Calculated properties

SevenNet-0 (machine-learned potential) predicts that CoPt<sub>2</sub>NiSi<sub>2</sub> in R3m, No. 160 (remark: doubtful: it relaxed to a cell whose proportions differ from the given one's by over 8%) has a Voigt–Reuss–Hill shear modulus of 21.49 GPa, a modulus of elasticity (Hill average) of 61.87 GPa, an elastic constant C<sub>11</sub> of 269.5 GPa, an elastic constant C<sub>12</sub> of 169.4 GPa, an elastic constant C<sub>13</sub> of 144.0 GPa and an elastic constant C<sub>33</sub> of 165.3 GPa.

r2SCAN meta-GGA predicts that AuBiTe<sub>2</sub> in R-3m, No. 166 has an electronic DOS in a window of about ±0.2 eV centered on the Fermi energy of 0.347 states/eV per atom and an average Fermi velocity of 8.290 10⁵ m/s.

mBEEF predicts that Cs<sub>2</sub>Ca<sub>2</sub>AsSb in P4mm, No. 99 has a ΔH<sub>f</sub> of -0.94 eV/atom.

r2SCAN meta-GGA predicts that Ga<sub>5</sub>N<sub>4</sub>P in Imm2, No. 44 has a ρ of 5.633 g/cm^3, a mean nearest-neighbour (NN) spacing of 1.989 Å, an a of 3.311 Å, a cell parameter along the b axis of 16.68 Å, a lattice parameter c of 4.649 Å and an average distance from Ga to its 2 nearest neighbors of 1.973 Å.

HSE06 hybrid DFT predicts that ordered PdIn<sub>0.5</sub>Al<sub>0.5</sub> in P4/mmm, No. 123 has a lowest q = 0 optical phonon frequency ν<sub>opt</sub> (minus sign if imaginary) of 84.95 cm-1.

r²SCAN+rVV10 predicts that Ni<sub>4</sub>AuIn<sub>3</sub> in P4/mmm, No. 123 has a ΔH<sub>f</sub> of -0.11 eV/atom.

HSE06 hybrid DFT gives ordered In<sub>0.8</sub>Al<sub>0.2</sub>P in R3m, No. 160 (lattice fixed to that of In<sub>4</sub>AlAs<sub>5</sub>) a theoretical lowest direct bandgap of 1.087 eV. Measurements on In0.8Al0.2P (P63mc) find a band gap of 1.8 eV (nanostructure, 300 K, broad cathodoluminescence peak assigned to the shell).

rSCAN gives 2H-Ge (ε_[1-100] = +1.5%, uniaxial) an average volume per atom of 23.1 Å^3/atom. Measurements on unstrained Ge (Fd-3m) find a volume of 22.63 Å³/atom (298 K, diffraction).

r2SCAN meta-GGA gives ScAlNAs in R3m, No. 160 (lattice fixed to that of GaAlNAs) (remark: without LO-TO splitting) a top zone-centre optical mode of 751 cm-1.

SevenNet-0 (machine-learned potential) gives CsPdBr<sub>3</sub> in C2/m, No. 12 (remark: doubtful: it relaxed to a cell whose proportions differ from the given one's by over 8%) a lowest q = 0 optical phonon frequency ν<sub>opt</sub> (minus sign if imaginary) of 21.19 cm-1.

HSE06 hybrid DFT predicts that MgSc<sub>3</sub>N in Pm-3m, No. 221 has a lowest q = 0 optical phonon frequency ν<sub>opt</sub> (minus sign if imaginary) of 197.6 cm-1.

optB88-vdW gives Cs<sub>3</sub>TlF<sub>4</sub> in R3m, No. 160 a bulk modulus K of 31 GPa.